Calculated properties

Crystal, Space group, Functional, Volume [Å3/atom], lab value
Mg3MoO6, "R3, rhombohedral", BEEF-vdW, 11, -
I2OTa, "C2/m, monoclinic", r2SCAN+D4, 27, "volume 26.61 Å³/atom (293 K, diffraction)"
Mg3Sn, I4/mmm, r²SCAN, 22, -
chalcopyrite cadmium silicon phosphide, -, r2SCAN+rVV10, 21, -
GeHfTe, "P4/nmm, tetragonal", r2SCAN+D4, 21, volume 21.22 Å³/atom (diffraction)
Ag2BaSb2, "I4/mmm, tetragonal", r²SCAN, 27, -
Na4O12OsTi3, "P21/c, monoclinic", r²SCAN, 11, -
NaSbTe2, "C2/c, monoclinic", r²SCAN, 33, -
Bi6ClNi, "C2/m, monoclinic", r2SCAN+rVV10, 31, -
BaCdSi, "P63/mmc, hexagonal", r²SCAN, 30, -
CuOTl, "P21/m, monoclinic", r²SCAN, 19, -
HfInPt2, "Fm-3m, cubic", r²SCAN, 18, -